First-principles data

LDA gives NbZnF6 (space group #149) a c33 of 120.5 GPa, a c44 of 43.30 GPa, a Voigt-Reuss-Hill Poisson ratio ν_VRH of 0.322, a polycrystalline longitudinal sound velocity of 4.559 km/s, a speed of sound (shear waves, polycrystal) of 2.338 km/s and an elastic-constant Debye temperature TD of 341.4 K.
PBEsol predicts that BiHgCsF6 (space group #149) has a lowest Γ-point phonon frequency excluding acoustic modes (imaginary reported as negative) of 17.71 1/cm, a relative permittivity εr (electronic contribution, averaged over directions) of 2.478, a polarization-averaged long-wavelength refractive index of 1.574 and an optical birefringence (extraordinary minus ordinary) of -0.163.
PBEsol gives Co2LaB2 (space group #139) (at 12 GPa) a resistivity ρ at 300 K of 16.0 μΩ cm. Experimentally, Co2LaB2 (I4/mmm) at ambient pressure has a resistivity of 70 μΩ cm (polycrystal, 300 K, DC four-probe).
PET-MAD-S 1.6 (machine-learned potential) predicts that ZrHf2Ca3N6 (space group #12) has a Hill shear modulus of 135.7 GPa, a VRH Young's modulus of 323.2 GPa, a frequency of the highest optical mode at Γ in the computed cell of 630.8 1/cm, an enthalpy of mixing ΔH_mix from the R-3m end members CaHfN2 and CaZrN2 of 0.773 meV per atom, a Voigt-Reuss-Hill Poisson ratio ν_VRH of 0.191 and a polycrystalline longitudinal sound velocity of 7.153 km/s.